DFT results

r²SCAN predicts that Nb6InGa [Pm-3] has an E<sub>f</sub> of -0.13 eV per atom.
HSE predicts that a (010)-oriented BaCuCrTe<sub>3</sub> surface [P2<sub>1</sub>/m] (4.2-Å-thick slab) has an E<sub>vac</sub> − E<sub>VBM</sub> of 4.95 eV.
r²SCAN predicts that Li2SOH2 [Pmn21] has a m<sub>e</sub>* of 0.73 m_e.
MACE-MPA-0 (machine-learned potential) gives a (11-20)-oriented NiCuAl<sub>2</sub> surface [R3m] (6.8-Å-thick slab) an E<sub>surf</sub> of 1.25 J m⁻².
r²SCAN predicts that neutral antisite indium on the gold sublattice (InAu) (next to 1 Au, 1 In and 6 Sn) in Au<sub>2</sub>InSn<sub>3</sub> [P-6m2] (36-atom simulation cell) has a DOS near E<sub>F</sub> (about ±0.4 eV) of 0.401 states/eV per atom.
r²SCAN+rVV10 predicts that a neutral missing nickel atom (VNi) in Mo<sub>2</sub>CoNi [P4/mmm] (32-atom simulation cell) has a DOS near E<sub>F</sub> (about ±0.4 eV) of 0.760 states/eV per atom, a spin polarisation of the electronic states near the Fermi level of 10.51 %, a total spin moment per cell of 7.171 Bohr magnetons and a maximum atom-resolved spin moment of 1.331 Bohr magnetons.
GGA-PBEsol gives YTaO4 [I41md] a mean atomic volume of 13.1 Å³/atom. When YTaO4 (P2/c) is measured, the volume is 12.21 Å³/atom (diffraction).
GGA-PBEsol predicts that BaPdZnSb<sub>2</sub> [P4/nmm] has a second-order elastic constant C<sub>33</sub> of 88.86 GPa, a second-order elastic constant C<sub>44</sub> of 36.91 GPa, a Voigt-Reuss-Hill Poisson ratio ν<sub>VRH</sub> of 0.323, a longitudinal sound velocity v<sub>l</sub> (polycrystalline) of 3.698 km s⁻¹, a transverse acoustic velocity v<sub>T</sub> in polycrystalline form of 1.890 km s⁻¹ and a Θ<sub>D</sub> (elastic) of 217.4 K.
HISS gives a (110)-oriented Li<sub>2</sub>CaBr<sub>4</sub> surface [C2/m] (8.1-Å-thick slab) a computed bandgap energy of 6.15 eV.
HSE predicts that LaCrS<sub>3</sub> [Pnma] has a maximum atom-resolved spin moment of 2.971 Bohr magnetons.
DFT-LDA gives Ca<sub>9</sub>In<sub>4</sub> [I4/m] (remark: doubtful: it includes the strain energy of another functional's geometry) an E<sub>f</sub> of -0.39 eV per atom.
r²SCAN gives ZrSSe [Pnma] a mean atomic volume of 19.3 Å³/atom.
DFT-LDA predicts that neutral nitrogen in an interstitial position (N<sub>i</sub>) in LaMnAl<sub>3</sub> [Pm-3m] (40-atom simulation cell) has a DOS near E<sub>F</sub> (about ±0.4 eV) of 0.351 states/eV per atom.
GGA-PBEsol gives the (100) surface of NiAu2CuSn2 [Immm] (7.9 Å film) (remark: doubtful) a DOS near E<sub>F</sub> (about ±0.2 eV) of 0.383 states/eV per atom.
GGA-PBEsol predicts that Ba substituting for Rb in RbNa2Au3Bi2 [R-3m] (1 in 4) has a substitution energy of -1.04 eV.
HSE gives V<sub>4</sub>Pd [Fmmm] a DOS near E<sub>F</sub> (about ±0.2 eV) of 0.818 states/eV per atom.